Experiment gives Fe2TiO4 (Fd-3m) a volume of 11.14 Å³/atom (diffraction). Within DFT (LDA), inverse spinel iron orthotitanate in Imma, no. 74 is found to have a volume of 9.9 Å³ per atom. CuDyGe in P6_3mc, no. 186 was studied in B3LYP, where its Debye temperature equals 300 K. In the lab, Zn2CaP2 (P-3m1) shows a = 4.038, c = 6.836 Å (CaAl2Si2 type, X-ray diffraction). Zn2CaP2 in P-3m1, no. 164 was studied in PBE0, where its lattice constant a equals 4.036 Å and its lattice constant c equals 6.820 Å. NaV2O4 in C2/c was studied in LAK, where its spin moment of V equals 1.17 μB. Within DFT (r2SCAN), CrSi in P213 is found to have a cohesive energy of 4.25 eV per atom. Within PBE+D3, monazite cerium phosphate is found to have a magnetic moment of 0.17 μB per atom. barium nickel fluoride in Cmc2_1, no. 36 was studied in revPBE+D3, where its electronic permittivity equals 2.93. Measurements on BaS (Fm-3m) find a formation enthalpy of -110 kcal/mol, or -2.39 eV/atom (298 K). NaCl-type barium sulfide was studied in DFT (r2SCAN), where its formation energy equals -2.40 eV per atom. In experiments on FeCaSi2O6 (C2/c), the volume is 11.23 Å³/atom (100 K, diffraction). FeCaSi2O6 hedenbergite was studied in revPBE+D3, where its volume equals 11.2 Å³ per atom. In experiments on Bi2CdS4 (C2/m), a = 13.12, b = 3.986, c = 14.623 Å (single crystal, 296.2 K, single-crystal X-ray diffraction, on the paper's own axes). Within DFT (r2SCAN), Bi2CdS4 in C2/m is found to have a lattice constant a of 13.153 Å, a lattice constant b of 3.997 Å, a lattice constant c of 14.890 Å and a cell angle β of 115.96 degrees. When CoCl2 (R-3m) is measured, the optical gap is 3.35 eV (single crystal, charge-transfer absorption edge). Within LC-ωPBE, CdCl2-type cobalt chloride in R-3m, no. 166 (at the r2SCAN+U+rVV10 geometry) is found to have a calculated least direct gap of 9.54 eV. When BeTe (F-43m) is measured, the refractive index is 2.65 (at 589 nm). BeTe in F-43m was studied in revPBE (remark: of the electrons alone, at long wavelengths), where its refractive index equals 2.71 and its birefringence equals 0.000. Within HSE06+D3, full-Heusler TiRu2Ge is found to have a calculated band gap of 0.59 eV. Experimentally, Y3Ga5O12 (Ia-3d) has a C44 of 95.52 GPa (garnet, single crystal). Y3Ga5O12 in Ia-3d was studied in vdW-DF-cx, where its elastic constant C33 equals 273 GPa, its elastic constant C44 equals 87.6 GPa and its elastic constant C66 equals 87.6 GPa. When SnGeS3 (P21/c) is measured, b = 10.22, c = 6.873 Å (on the paper's own axes). Within DFT-PBE, SnGeS3 in P21/c is found to have a lattice constant a of 7.928 Å, a lattice constant b of 10.701 Å, a lattice constant c of 6.923 Å and a cell angle β of 105.24 degrees. Experiment gives BaZrO3 (Pm-3m) a smallest direct gap of 4.89 eV (cubic perovskite, UV-visible transmittance). Within vdW-DF2, cubic BaZrO3 in Pm-3m is found to have a calculated least direct gap of 3.46 eV.